Measurements on KNbO3 (P4mm) find a volume of 12.98 Å³/atom (diffraction). We ran MS2 on rhombohedral potassium metaniobate and found that its volume per atom is 12.9 Å³/atom.